{"formula": "KLaTe2", "sg": "Fd-3m", "xc": "DFT-PBE", "volume [Å³/atom]": 39.3, "experiment": "KLaTe2 (R-3m): volume = 38.36 Å³/atom (diffraction)"}
{"formula": "TmMn6Sn6 intermetallic", "sg": "P6/mmm", "xc": "DFT-r2SCAN", "volume [Å³/atom]": 19.1}
{"formula": "manganese titanium oxide Mn2TiO6", "sg": "Pm", "xc": "r2SCAN+rVV10", "volume [Å³/atom]": 10.0}
{"formula": "MgCO3 (magnesium carbonate)", "sg": "P6322", "xc": "r2SCAN0", "volume [Å³/atom]": 9.4, "experiment": "MgCO3 (R-3c): volume = 9.29 Å³/atom (diffraction)"}
{"formula": "LaZrZn7 intermetallic", "sg": "R-3m", "xc": "DFT-r2SCAN", "volume [Å³/atom]": 17.3}
{"formula": "F5 I1 Pb1 Sn2", "sg": "Cm", "xc": "DFT-PBE", "volume [Å³/atom]": 22.7}
{"formula": "magnesium metasilicate perovskite", "xc": "DFT-r2SCAN", "volume [Å³/atom]": 8.1, "experiment": "volume = 8.13 Å³/atom (diffraction)"}
{"formula": "CeMo2O7", "sg": "P21/m", "xc": "r2SCAN+U", "volume [Å³/atom]": 12.9}
{"formula": "C15 GdFe2", "sg": "Fd-3m", "xc": "DFT-r2SCAN", "volume [Å³/atom]": 16.8}
{"formula": "PaUTi intermetallic", "sg": "P63/mmc", "xc": "DFT-r2SCAN", "volume [Å³/atom]": 20.1}
{"formula": "yttrium tin phosphide YSnP2", "sg": "P4/nmm", "xc": "DFT-PBE", "volume [Å³/atom]": 23.0}
{"formula": "AuCl (gold(I) chloride)", "sg": "P21/m", "xc": "r2SCAN+D4", "volume [Å³/atom]": 25.0}
{"formula": "LiCl", "sg": "Pa-3", "xc": "r2SCAN0", "volume [Å³/atom]": 19.1, "experiment": "LiCl (Fm-3m): volume = 17.00 Å³/atom (diffraction)"}
{"formula": "manganese gallium arsenide MnGa2As3", "sg": "Imm2", "xc": "DFT-r2SCAN", "volume [Å³/atom]": 23.0}
{"formula": "B1 Ca1 H1 O3", "sg": "P21", "xc": "DFT-r2SCAN", "volume [Å³/atom]": 10.7, "experiment": "B1 Ca1 H1 O3 (P21/c): volume = 10.61 Å³/atom (diffraction)"}
{"formula": "Br2 Ni2 Se1", "sg": "P63/mmc", "xc": "r2SCAN+rVV10", "volume [Å³/atom]": 20.3}